Calculated properties

formula	symmetry	system	experiment	functional	calculated band gap [eV]
CsRbV2P4	No. 216	-	-	r²SCAN	0.00
TiSe2	P42/mnm	-	TiSe2 (P-3m1): band gap 0.07 eV	LDA+U	0.00
Mg6Zr2NbPb3	No. 12	-	-	HSE06	0.00
La2S3	R-3c	-	La2S3 (phase not stated): band gap 2.8 eV	HSE06	3.62
Sr2OTe	No. 129	on the lattice of Ba2OTe	-	DD-RSH-CAM+SOC	3.35
Cd3HgS3Se	Amm2	-	-	r²SCAN+SOC	0.77
CuZnI3Br	No. 1	-	-	HSE06+D3(BJ)	0.00
MgSn3O4	I4mm	-	-	LDA (VWN)	1.38
RbBeP	P-6m2	on the lattice of RbBeAs	-	PBEsol+D3(BJ)	0.73
Pd2InGa	Cmmm	-	-	HSE06	0.00
In2AlGaP2Sb2	No. 8	-0.8% biaxial strain in the (010) plane	-	r²SCAN	0.82
CsTaOCl4	No. 5	-	-	PBEsol	3.06
CuHg2GaSe4	No. 121	-	-	HISS+SOC	0.89
chalcopyrite AgGaS2	I-42d	+0.75% uniaxial strain along [001]	unstrained AgGaS2 (chalcopyrite, I-42d): band gap 2.64 eV (298 K, direct)	PBEsol	0.92
PtPdNi2Si2	No. 99	-	-	LDA	0.00
ZnWSe4	No. 15	at 1.5 GPa	-	rVV10	0.00
MgCd2Zn2Se5	No. 119	-	-	r²SCAN	1.57
Ti4C5	No. 87	-	-	MS-B86bl	0.00
Mg3NCl2I	No. 6	-	-	HSE06	3.32
Mn3MoS8	No. 166	-	-	HSE06	0.00
NiCuIn	No. 216	-	-	HSE06	0.00
γ'-MoC	P63/mmc	-	MoC (NaCl type, Fm-3m): band gap 0 eV (a metal, no gap)	HSE06	0.00
AgCuAl2Se4	I-42m	-	-	r²SCAN+rVV10	1.10
AuCrS2	R-3m	+2% biaxial strain in the (10-10) plane	-	PBEsol	0.28